AlB2-type CaSi2 [P6/mmm] by r2SCAN → ΔHf -0.3 eV/atom [experimental value: CaSi2 (6-layer polytype, R-3m): formation enthalpy -113.4 kJ/mol (powder, 298 K, Knudsen effusion mass spectrometry and microbalance)]